| Compound | Space group | System | experiment | Theory | Remark | Result |
|---|---|---|---|---|---|---|
| rhombohedral antimony | - | ε$_{biax}$ = +3% in the (10-10) plane | unstrained Sb (A7 (Sb-I), R-3m): highest zone-centre phonon 149.8 cm⁻¹ (300 K, Raman spectroscopy) | HSE12s | without LO-TO splitting | top zone-centre optical mode 170 1/cm |
| Se$_{2}$SnSr | R-3m, #166 | - | - | GW (G₀W₀@r2SCAN) | - | calculated smallest direct gap 1.770 eV |
| HfO$_{6}$SnZn$_{2}$ | P2$_{1}$/c, #14 | - | - | r2SCAN+D3(BJ) | - | effective mass of electrons 0.29 mₑ |
| Ga$_{4}$InSb$_{5}$ | R3m, #160 | - | - | HSE06 hybrid DFT | - | calculated smallest direct gap 0.402 eV |
| L12 Pt3Cu | Pm-3m | - | - | DFT (PBEsol) | doubtful | N(E) within ~0.4 eV of E$_{F}$ 0.833 states/eV per atom |
| Ge$_{2}$SiSn$_{2}$ | Cm, #8 | - | - | BLYP | doubtful: it includes the strain energy of another functional's geometry | formation enthalpy 0.1 eV/atom |
| lanthanum oxyiodide | P4/nmm, #129 | - | optical gap 4.82 eV (powder, diffuse reflectance edge) | HSE06+D3(BJ) | - | calculated smallest direct gap 4.626 eV |
| GeSn | P3m1, #156 | - | - | DFT-LDA | - | N(E) within ~0.2 eV of E$_{F}$ 0.118 states/eV per atom |
| LaYCo | Immm | +0.8% uniaxial strain along [100] | - | optB88-vdW | - | N(E) within ~0.2 eV of E$_{F}$ 0.957 states/eV per atom |
| Pd3In2Ge | P6/mmm | - | - | DFT (PBEsol) | - | elastic constant C$_{33}$ 193.9 GPa; elastic constant C$_{44}$ 34.72 GPa; ν$_{VRH}$ 0.358; polycrystalline longitudinal sound velocity 4.347 km s⁻¹; S-wave velocity of the polycrystalline material 2.046 km s⁻¹; θ$_{D}$^el 255.9 K |
| scandia | Pbcn, #60 | - | Sc2O3 (Ia-3): electronic permittivity 3.96 (square of refractive index), refractive index 1.9943 (single crystal, at 589.3 nm, small-prism refractometry) | DFT (PBEsol) | - | min. optical phonon freq. at Γ (imag. as negative) 125.5 1/cm; direction-averaged optical dielectric constant 5.022; orientationally averaged refractive index in the long-wavelength limit 2.241 |
| Cs$_{2}$NbO$_{6}$Ta | R3m, #160 | - | - | DFT (PBEsol) | - | effective mass of electrons 1.48 mₑ |